formula; symmetry; case; functional; remark; result; measured
Ba3CaFe2O9; #164; -; hybrid DFT (HSE06); -; "computed maximum gap around the Fermi energy 2.218 eV; computed gap between the highest occupied and lowest unoccupied levels 2.218 eV; maximum spin magnetic moment on a single atom 2.708 Bohr magnetons"; -
Ga6Te4SeS; -; neutral S on the Te site (STe) (site 4 of 4) in a sheet, 60-atom supercell; hybrid DFT (HSE06); -; "computed maximum gap around the Fermi energy 2.287 eV; computed gap between the highest occupied and lowest unoccupied levels 2.287 eV"; -
NiTa2O6; #136; substitutional In on the Ta site (InTa), substitution level 1/8; hybrid DFT (HSE06); doubtful; computed maximum gap around the Fermi energy 1.101 eV; -
MgGa2GeN4; I-42m; -; hybrid DFT (HSE06); -; "computed maximum gap around the Fermi energy 3.432 eV; computed gap between the highest occupied and lowest unoccupied levels 3.432 eV"; -
Zn2Sn2PAs3; C2; Cd substituting for Zn, 1 in 12; SCAN+rVV10; -; "computed maximum gap around the Fermi energy 0.276 eV; computed gap between the highest occupied and lowest unoccupied levels 0.276 eV"; -
Y15AuO24; #148; -; GAM; doubtful; computed maximum gap around the Fermi energy 2.161 eV; -
SrSe2; #15; substitutional Bi on the Se site (BiSe), substitution level 1/16; DFT (LDA); -; "computed maximum gap around the Fermi energy 0.823 eV; computed gap between the highest occupied and lowest unoccupied levels 0.000 eV"; -
Al7PSb6; #119; substitutional Zn on the Al site (ZnAl) (site 1 of 4), substitution level 1/14; SCAN; -; "computed maximum gap around the Fermi energy 0.818 eV; computed gap between the highest occupied and lowest unoccupied levels 0.000 eV"; -
Ga2AlSb3; #157; substitutional Pb on the Al site (PbAl), substitution level 1/6; hybrid DFT (HSE06); -; "computed maximum gap around the Fermi energy 0.407 eV; computed gap between the highest occupied and lowest unoccupied levels 0.000 eV"; -
Ag4HgGe2S7; #9; substitutional Ga on the Ge site (GaGe) (site 1 of 2), substitution level 1/4; r²SCAN+SOC; -; "computed maximum gap around the Fermi energy 0.939 eV; computed gap between the highest occupied and lowest unoccupied levels 0.000 eV"; -
CsAuI4O12; #5; neutral I monovacancy (VI) (site 2 of 2), 36-atom supercell; TM; -; "computed maximum gap around the Fermi energy 1.355 eV; computed gap between the highest occupied and lowest unoccupied levels 1.355 eV"; undoped CsAuI4O12 (C2): band gap 2.6 eV
InGa3Al2As6; #1; -; hybrid DFT (HSE06); -; "computed maximum gap around the Fermi energy 1.191 eV; computed gap between the highest occupied and lowest unoccupied levels 1.191 eV"; -